Computed values

tungsten diboride (space group R-3m) by PET-OMAD-S (machine-learned potential) -> V/N 9 Å3/atom; vs measured: WB2 (P6/mmm): volume 8.03 Å³/atom (diffraction)
Cd2SnSiAs4 (space group I-42m) by LDA -> V/N 25 Å3/atom